Calculated properties

r²SCAN predicts that HfNbN2 (R-3m) has an elastic shear modulus of 164 GPa and a Young's modulus of 415 GPa.
r²SCAN predicts that the Ge1 O6 Ti2 (311) surface (Pbcn, no. 60) has a surface formation energy of 1.10 J m-2.
r²SCAN+rVV10 gives As4 Ga4 Ge1 Si1 (Imm2, no. 44) a bulk elastic modulus of 76 GPa.
In experiments on Al4 Zr5 (P63/mcm), the formation enthalpy is -468 kJ/mol (Knudsen effusion). r²SCAN predicts that Al4 Zr5 (P6₃/mcm, no. 193) has a formation energy from the elements of -0.46 eV atom⁻¹.
r²SCAN predicts that Al2 N1 Sc6 (Fm3̄m, no. 225) (remark: the magnetic order is undecided) has a magnetic moment per atom of 0.09 μB per atom.
DD-RSH-CAM with spin-orbit coupling predicts that gallium orthoborate (GaBO₃) (Cmcm, no. 63) has a computed bandgap difference (lowest direct − fundamental, DD-RSH-CAM) of 0.21 eV.
r²SCAN predicts that the (213) surface of AgGaGe2P4 (I-42m) has a surface formation energy of 0.72 J m-2.
r²SCAN gives the Er2 O4 Se1 Si1 (100) surface (Pbcm, no. 57) (alt. termination) a surface formation energy of 0.81 J m-2.
r²SCANh predicts that stannous tungstate (SnWO₄) (P2₁3, no. 198) has a high-frequency dielectric constant of 3.87, a minimum optical phonon frequency at q = 0 of 49 1/cm and a highest zone-centre vibrational frequency including the LO shift of 992 1/cm.
r²SCAN gives O9 S2 Sb2 (C2/c, no. 15) a magnetic moment per atom of 0.00 μB per atom.
r²SCAN gives F3 Mo4 S14 Sr3 V3 (P6̄, no. 174) a computed E_gap of 1.12 eV.
r²SCAN gives the (100) surface of InAl2F7 (Pmc21) (remark: may be polar) a surface formation energy of 1.92 J m-2.
Measurements on HfO2 (phase not stated) find a thermal conductivity of 1.67 W/(m K) (311 K) and a thermal conductivity of 1.73 W/(m K) (ceramic). Boltzmann equation in PET-OMat, on a structure that the potential relaxed and DFT didn't gives hafnium dioxide (HfO₂) (Pca2₁, no. 29) (temperature: 300) a relative weight of the Wigner coherence term in κ_lat at 300 K (BTE with an ML interatomic potential) of 4.92 %, a MLIP-BTE ratio of four-phonon to total scattering for heat-conducting modes at T = 300 K of 3.6 %, a phonon mean-free-path at a normalised accumulated thermal conductivity of 0.5 at 300 K (Peierls–Boltzmann equation, ML interatomic potential) of 28.2 nm, a lattice thermal conductivity along the a axis at 300 K from the Boltzmann transport equation with a machine learning interatomic potential of 8.28 W m⁻¹ K⁻¹, a MLIP-based phonon thermal conductivity in the b direction at 300 K from Boltzmann transport theory of 8.27 W m⁻¹ K⁻¹ and a κ_L along c at 300 K (MLIP-BTE) of 8.78 W m⁻¹ K⁻¹.
r²SCAN gives the Mg1 N3 Zr2 (110) surface (I4/mmm, no. 139) a vacuum work function of 2.24 eV.
r²SCAN predicts that B16 Ca1 Cr1 Dy3 Mn3 (Pm, no. 6) has a bulk elastic modulus of 187 GPa.
Experiment gives CaSO4 (anhydrite, Cmcm) a formation enthalpy of -342.4 kcal/mol (298 K). r²SCAN+rVV10 gives CaSO4 (P21/c) a formation energy from the elements of -2.41 eV atom⁻¹.
r²SCAN gives Cs6 Mn1 O6 Tl1 (P2₁/m, no. 11) an atomic volume of 27.4 Å³/atom.
When YF3 (Pnma) is measured, the density is 5.069 g/cm³ and the cohesive energy is 6.14 eV per atom (heats of formation). r²SCAN gives yttrium trifluoride (YF₃) (P3̄c1, no. 165) a density ρ of 5.28 g/cc, a formation energy ΔE_cp relative to the most competing phases of 27 meV per atom and a cohesive energy per atom of 6.15 eV atom⁻¹.
r²SCAN gives B8 Li1 V3 (P6/mmm, no. 191) a density ρ of 4.20 g/cc, a formation energy ΔE_cp relative to the most competing phases of 23 meV per atom, a cohesive energy per atom of 6.06 eV atom⁻¹ and a DOS at E_F of 0.28 per eV per atom.
r²SCAN gives Be4 Co1 Cu3 (Im3̄m, no. 229) a density ρ of 6.34 g/cc, a formation energy ΔE_cp relative to the most competing phases of 2 meV per atom, a cohesive energy per atom of 4.11 eV atom⁻¹ and a DOS at E_F of 0.22 per eV per atom.
r²SCAN predicts that Ag2 Cr3 Hf4 O24 Si3 (Pnc2, no. 30) has an elastic shear modulus of 36 GPa and a Young's modulus of 92 GPa.
r²SCAN gives the Mg1 O3 Pt1 (112̄0) surface (R3c, no. 161) a surface formation energy of 2.09 J m-2.
r²SCAN+D4, for the best-conducting or the mean polarisation gives Y5ZrN4F4 (P2/m) a ħω_p of the lowest plasmon (most conductive polarisation or polarisation average) of 2.78 eV.
r²SCAN predicts that GaAlP2 (P63mc) has a magnetic moment per atom of 0.00 μB per atom.